Computed values

| formula | space group | functional | r2SCAN gap without the coupling [eV] | experiment |
|---|---|---|---|---|
| NbSrF7 | P21/m, monoclinic | r2SCAN | 5.35 | - |
| NiLi4GeO6 | C2, monoclinic | r2SCAN | 1.87 | - |
| ZrY2Cs2Se6 | C2/m, monoclinic | r2SCAN | 1.78 | - |
| Ag3ZrCl7 | Cm | r2SCAN | 2.49 | - |
| CuSr2LiP2 | P-6m2, hexagonal | r2SCAN | 0.89 | - |
| TiRh2Na2O6 | C2/m, monoclinic | r2SCAN | 1.66 | - |
| NpScLi2O6 | R3, rhombohedral | r2SCAN | 1.25 | - |
| Ba11InSb9 | Iba2 | r2SCAN | 1.00 | - |
| C15H18INO | P-1, triclinic | r2SCAN | 3.21 | - |
| La2BaTe4 | Pnma, orthorhombic | r2SCAN | 1.19 | - |
| Au2MgO4 | I41/a, tetragonal | r2SCAN | 1.86 | - |
| CaGeBr | R-3m, rhombohedral | r2SCAN | 0.53 | - |
| Ca2ZnO2Br2 | I4/mmm | r2SCAN | 2.43 | - |
| V2O5 (vanadium(V) oxide) | C2/m, monoclinic | r2SCAN | 1.91 | V2O5 (Pmmn): optical gap = 2.31 eV (powder, diffuse reflectance) |
| PtCs2Te2 | Immm, orthorhombic | r2SCAN | 1.16 | - |
| Tl2K2Se2S | C2/m, monoclinic | r2SCAN | 0.30 | - |